DFT results

DFT (PBEsol) predicts that Ti4RuAlN2 in P-6m2 has an elastic stiffness coefficient c33 of 378.0 GPa, an elastic stiffness coefficient c44 of 24.15 GPa and a Poisson's ratio (Voigt–Reuss–Hill average) of 0.344.
DFT (r2SCAN) predicts that trigonal PbCdSnS3 in P3m1, #156 has a volume of 24 Å³ per atom.
DFT (PBEsol) gives tetragonal Ag3Pt in I4/mmm, #139 a lowest Γ-point phonon frequency excluding acoustic modes (imaginary reported as negative) of 116.4 1/cm, a phonon contribution to the basal-plane electrical resistivity at room temperature of 2.546 μΩ-cm, a phonon-limited electrical resistivity ρc at room temperature of 2.383 μΩ-cm, a dimensionless electron–phonon coupling λel-ph of 0.098 and an electron mean free path (EMFP) at room temperature of 46.80 nm.
r2SCAN+rVV10 gives tetragonal TaNbCo2Si2 in P-4m2, #115 (-1.5% equibiaxial strain in (001)) a calculated VBM–CBM gap of 1.1 eV.
DFT (PBEsol) predicts that tetragonal Nb2Zn in P4/nmm, #129 has a DOS near EF (about ±0.2 eV) of 0.924 states/eV per atom, a Drude ħω_p (rms average over x, y and z) of 4.309 eV, a Drude plasma frequency for light polarized in the basal plane of 4.596 eV, a Drude plasma energy ħω_p along the c axis of 3.667 eV, an orientationally averaged ρλ figure of merit of 10.60 10⁻¹⁶ Ω m² and a basal-plane ρλ of 8.986 10⁻¹⁶ Ω m².
MACE-MPA-0 (machine-learned potential) predicts that monoclinic SrSnHgO2Br2 in Cm, #8 (remark: without LO-TO splitting) has a maximum zone-center phonon frequency (no LO-TO splitting) of 495 1/cm.
DFT (PBEsol) predicts that monoclinic YScCu4 in C2/m, #12 has a B0 of 94 GPa.
DFT (r2SCAN) gives Ba4Pb3O10 in I4/mmm a density of 7.839 g/cm^3, an avg. NN distance rNN of 2.302 Å, a lattice parameter a of 4.308 Å, a unit-cell parameter c of 30.38 Å and a mean distance between the lead site and the 6 closest atoms of 2.153 Å. Experiment gives it a = 4.287, c = 30.217 Å (neutron powder diffraction).
r2SCAN+D3(BJ)-ATM predicts that orthorhombic KTlInTaSe4 in I222, #23 has a lowest Γ-point phonon frequency excluding acoustic modes (imaginary reported as negative) of 24.82 1/cm, a relative permittivity εr (electronic contribution, averaged over directions) of 6.609 and an orientationally averaged refractive index in the long-wavelength limit of 2.571.
MACE-MPA-0 (machine-learned potential) predicts that LaPbO2Br in I4mm has a formation enthalpy of -2.4 eV per atom.
WC gives Cu2ZnSnSe4 in P-42m a volume of 23 Å³ per atom. When Cu2ZnSnSe4 (I-42m) is measured, the volume is 22.93 Å³/atom (diffraction).
DFT (r2SCAN) predicts that monoclinic RbNaAg4Au2S4 in C2/m, #12 has a formation enthalpy of -0.5 eV per atom.